Q: What does GGA-PBEsol give for Ag2CdS4Sn (space group #6) (ε_[100] = +4.5%, uniaxial) (remark: without LO-TO splitting)?
A: The top zone-centre optical mode is 336 cm^-1.

Q: What does HSE give for NbV2C2 (space group R-3m)?
A: The mean density of states in a window of roughly ±0.2 eV centred on EF is 0.360 states/eV per atom, the Hill-averaged shear modulus GH is 147.6 GPa, the Young's modulus (Voigt–Reuss–Hill average) is 373.5 GPa, the elastic modulus C11 is 518.8 GPa, the elastic modulus C12 is 125.5 GPa and the elastic modulus C13 is 155.7 GPa.

Task: estimate the r²SCAN result for epsilon1-Cu3Ge (space group Pmmn) (+3% biaxial strain in the (010) plane).
Answer: maximum first-shell Ge–neighbour separation r_max 2.701 Å and (010) out-of-plane strain -2.955 %

Task: estimate the GGA-PBEsol result for vacancy-ordered double perovskite cesium hafnium bromide.
Answer: mean clamped-ion dielectric constant 3.527, isotropically averaged refractive index n(λ → ∞) 1.878 and birefringence (ne − no) 0.000

Q: What does GGA-PBEsol give for C3GeSi4 (space group #215) (biaxially strained by -3% in the (001) plane)?
A: The V/N is 12.1 Å^3/atom.

Task: estimate the r²SCAN result for B2Co3Y (space group #191) (at a pressure of 5 GPa).
Answer: ΔV/V0 -2.147 %

Q: What does r²SCAN give for Sc3As2S (space group Immm) (at 20 GPa)?
A: The V/N is 16.8 Å^3/atom.

Task: estimate the rVV10 result for CaClF (space group #166).
Answer: V/N 20.4 Å^3/atom
Experimentally, CaClF (P4/nmm) has a volume of 17.23 Å³/atom (diffraction).

Q: What does AM05 give for CuInPt2 (space group #139)?
A: The V/N is 15.0 Å^3/atom.

Q: What does HSE give for BaRhZn2 (space group #166) (remark: without LO-TO splitting)?
A: The top zone-centre optical mode is 190 cm^-1.

Q: What does GGA-PBEsol give for Na4Se3S (space group P3m1)?
A: The lowest optical phonon frequency at Γ (imaginary shown as negative) is 43.87 cm^-1.

Task: estimate the rev-vdW-DF2 result for S2Sb2Te (space group #160) (remark: without LO-TO splitting).
Answer: top zone-centre optical mode 242 cm^-1

Q: What does PET-OMat-S+D3(BJ) (machine-learned potential) give for AlCaHSn (space group #156)?
A: The ΔEf is -0.41 eV per atom.

Q: What does HSE give for HfSi2Ta3 (space group #42)?
A: The V/N is 16.5 Å^3/atom.

Task: estimate the SevenNet-0 (machine-learned potential) result for L12 CrPd3 (under +6.75% shear between [110] and [001]) (remark: not the ground state).
Answer: lowest optical phonon frequency at Γ (imaginary shown as negative) 35.71 cm^-1

Task: estimate the GGA-PBEsol result for MoSiGe (space group P3212) (at 6 GPa).
Answer: lowest optical phonon frequency at Γ (imaginary shown as negative) 153.4 cm^-1

Q: What does r²SCAN+rVV10 give for Ba2Ge4Ni2SbSn (space group #38)?
A: The V/N is 21.9 Å^3/atom.

Task: estimate the GGA-PBEsol result for AlMoNi6 (space group #123).
Answer: ΔEf -0.27 eV per atom

Task: estimate the r²SCAN result for Be4HgS5 (space group #119).
Answer: lowest optical phonon frequency at Γ (imaginary shown as negative) 27.78 cm^-1, mean clamped-ion dielectric constant 5.658, isotropically averaged refractive index n(λ → ∞) 2.379 and birefringence (ne − no) 0.056

Task: estimate the PET-MAD-S 1.6 (machine-learned potential) result for CuGa2AsSe2 (space group I-4m2).
Answer: lowest optical phonon frequency at Γ (imaginary shown as negative) 61.81 cm^-1, κl,avg (300 K) 8.327 W m-1 K-1, 300 K lattice thermal conductivity (LTC) transverse to the c axis 9.451 W m-1 K-1, κL,c(300 K) 6.079 W m-1 K-1 and κl,avg (300 K, no isotope scattering) 8.431 W m-1 K-1

Q: What does HSE give for ordered Cd0.75Zn0.25S0.5Te0.5 (space group #156)?
A: The theoretical smallest direct gap is 0.959 eV.

Q: What does SCAN give for As6Ba2Ca3Sr (space group #155)?
A: The ΔH_mix relative to BaCaAs2 (P-6m2) and SrCaAs2 (P-6m2) is 6.751 meV per atom.

Task: estimate the r²SCAN+rVV10 result for BaCrF6 (space group #166) (biaxially strained by +1% in the (0001) plane).
Answer: net magnetization 0.25 μ_B/atom

Task: estimate the r²SCAN result for ordered In0.5Al0.25Ga0.25Te0.25Se0.75 (space group #8).
Answer: ΔEf -0.60 eV per atom

Task: estimate the vdW-DF3-opt1 result for indium bismuthide (InBi) (space group #129) (remark: doubtful).
Answer: average Fermi velocity 6.589 10⁵ m/s

Task: estimate the evGW0@r²SCAN result for CdS3Zn2 (space group #119) (biaxially strained by -1.5% in the (001) plane).
Answer: theoretical energy band gap 3.03 eV

Q: What does GGA-PBEsol give for MoTaW2 (space group #216)?
A: The V/N is 16.0 Å^3/atom.

Q: What does HSE give for Mg5Te6Zn (space group #162) (ε_[0001] = +2%, uniaxial)?
A: The theoretical energy band gap is 0.52 eV.

Task: estimate the HSE result for O4SnZr (space group #65) (at a pressure of 2 GPa).
Answer: V/N 12.3 Å^3/atom

Q: What does HSE give for Ag2Al2STe3 (space group C2) (at 1.5 GPa)?
A: The theoretical smallest direct gap is 2.206 eV.

Q: What does PET-OMat-S (machine-learned potential) give for SnSi3O8 (space group Immm)?
A: The lowest optical phonon frequency at Γ (imaginary shown as negative) is -137.2 cm^-1.

Q: What does HSE give for CGe4Si (space group #156) (at a pressure of 1.5 GPa)?
A: The V/N is 18.4 Å^3/atom.